DFT results

InP (indium(III) phosphide) by DFT-PBEsol => cell volume per atom 25.4 Å3/atom; vs measured: volume = 25.41 Å³/atom (diffraction)
hcp Mg in P63/mmc by DFT-PBEsol => lattice constant a 3.169 angstrom, c 5.172 angstrom, volumetric mass density 1.795 g/cm^3, mean nearest-neighbor separation 3.168 angstrom, shortest Mg nearest-neighbour distance 3.168 angstrom, d_max from Mg to its first coordination shell 3.169 angstrom; vs measured: a = 3.209, c = 5.213 Å (hcp, 293 K), density = 1.74 g/cm³ (cast)
Ag2CuSn in I-4m2, no. 119 by DFT-PBE => formation energy per atom 0.06 eV atom⁻¹
MgTiB4 in Pmmm, no. 47 by DFT-r2SCAN (remark: doubtful: it includes the strain energy of another functional's geometry) => mixing enthalpy with respect to P6/mmm MgB2 and P6/mmm TiB2 57.48 meV/atom
YLiGe in P63mc, no. 186 by DFT-r2SCAN => formation energy per atom -0.81 eV atom⁻¹
BAsO4 (boron arsenate) in I-4, no. 82, same cell size and shape as BPO4 by AM05 => calculated electronic band gap 4.57 eV
GaAl2P2As in P3m1, no. 156, +2% (0001) biaxial strain by PET-MAD-S 1.6 (machine-learned potential) => isotropic average of the lattice thermal conductivity tensor at 300 K 38.28 W/(m·K), 300 K lattice thermal conductivity (LTC) transverse to the c axis 42.30 W/(m·K), lattice contribution to the c-axis thermal conductivity at 300 K 30.23 W/(m·K), directionally averaged lattice thermal conductivity at 300 K without isotope scattering 38.81 W/(m·K)
RuIrAgCu in P3m1, no. 156 by revPBE => density of states within about 0.2 eV of the Fermi energy 0.824 states/eV per atom, average Fermi velocity 4.438 10⁵ m/s